First-principles data

Lu2O2Se (No. 164) / DFT (PBEsol) (remark: doubtful) / mean distance from the Lu site to its 4 nearest neighbours: 2.218 Å
HfRhGe (No. 189), under 2 GPa pressure / DFT (PBE) / density of states within about 0.2 eV of the Fermi level: 0.640 states/eV per atom
BaSr2MgGe2O8 (No. 164) / DFT (PBE) / energy of formation: -2.4 eV per atom
Au (No. 225) / r2SCAN+D3(BJ) / volume: 17 Å³ per atom [experimental value: volume = 16.96 Å³/atom (diffraction)]